Computed values

crystal & space group & case & theory & remark & result & measured \\
\hline
Sc3GaO6 & R-3 & - & HSE06 & - & calculated band gap 6.27 eV & - \\
Mg$_2$ZrO$_4$ & #12 & - & HSE06 & - & calculated band gap 5.61 eV & - \\
Ba2Sb2Se5 & P21/c & - & MACE-MPA-0 (machine-learned potential) & without LO-TO splitting & top optical phonon 219 cm-1 & - \\
CaMgO2 & Pmmn & +1.6% biaxial strain in the (001) plane & r²SCAN & - & volume 11.9 Å³/atom & - \\
CsBiN & #12 & - & revTPSS & - & calculated band gap 0.00 eV & - \\
Be$_4$CdTe$_5$ & #119 & under uniaxial strain of -0.8% in the [001] direction & HISS & - & calculated band gap 2.69 eV & - \\
Mo$_2$SSe$_2$Te & #160 & - & r2SCAN+D3(BJ) & - & lattice constant a 3.325 Å; lattice constant c 39.13 Å; density 6.776 g/cm³; mean distance to the nearest neighbour 2.522 Å; shortest distance from S to its first shell of neighbours 2.430 Å; longest distance from S to its first shell of neighbours 2.430 Å & - \\
CoAsO$_4$ & #12 & (100) in-plane biaxial strain of -2.4% & r2SCAN+D3(BJ) & - & longest distance from As to its first shell of neighbours 1.868 Å; strain normal to the (100) plane 1.550 % & - \\
ZrSnPtSe$_6$ & #8 & - & evGW@r2SCAN & - & calculated smallest direct gap 1.730 eV & - \\
TiRh$_2$Li & #123 & - & PET-MAD-S 1.6 (machine-learned potential) & without LO-TO splitting & top optical phonon 478 cm-1 & - \\
MgSeF & C2/m & - & r²SCAN & - & volume 19.3 Å³/atom & - \\
TiCu$_3$S$_4$ & #215 & - & MACE-MPA-0 (machine-learned potential) & - & longitudinal speed of sound in a polycrystal 4.190 km/s; transverse speed of sound in a polycrystal 2.491 km/s; elastic Debye temperature 299.5 K & - \\
VRuCoSi$_3$ & #160 & - & r²SCAN & - & density of states within about 0.2 eV of the Fermi level 0.594 states/eV per atom & - \\
Pb2Si3 & R-3m & on the lattice of Sn2Si3 & HSE06 & - & calculated band gap 0.00 eV & - \\
SnGe$_9$ & #160 & - & PBEsol & without LO-TO splitting & top optical phonon 279 cm-1 & - \\
orthorhombic LaGaO3 & Pnma & - & r²SCAN & - & volume 11.8 Å³/atom & volume = 11.78 Å³/atom (diffraction) \\
MgTiCuZn & #216 & - & SCAN & - & energy of formation -0.19 eV/atom & - \\
Y$_2$Sc$_2$AlN$_5$ & #160 & under uniaxial strain of +1% in the [1$\bar{1}$00] direction & r²SCAN & - & calculated smallest direct gap 1.391 eV & - \\
Ba$_3$Sr$_2$CaSi$_2$Cl$_4$ & #5 & - & PET-OMat-S (machine-learned potential) & - & bulk modulus 21 GPa & - \\
LaCuO$_2$ & #194 & - & PET-MAD-S 1.6 (machine-learned potential) & - & volume 17.9 Å³/atom & LaCuO2 (R-3m): volume = 18.10 Å³/atom (diffraction) \\
Li$_2$ZrI$_6$ & #148 & - & PET-OMAD-S+D3(BJ) (machine-learned potential) & - & volume 29.8 Å³/atom & - \\
Ge$_2$Si$_3$ & #8 & - & r²SCAN & without LO-TO splitting & top optical phonon 497 cm-1 & - \\
Ba$_2$ZnTeO$_6$ & #225 & - & PET-OMAD-S (machine-learned potential) & - & shear modulus (Hill average) 62.94 GPa; Young's modulus (Hill average) 161.9 GPa; elastic constant C11 182.4 GPa; elastic constant C12 98.21 GPa; elastic constant C44 82.45 GPa; Poisson's ratio (Hill average) 0.286 & - \\
MoRh & #187 & - & HSE06 & - & density of states within about 0.2 eV of the Fermi level 0.707 states/eV per atom; mean Fermi velocity 5.854 10⁵ m/s & - \\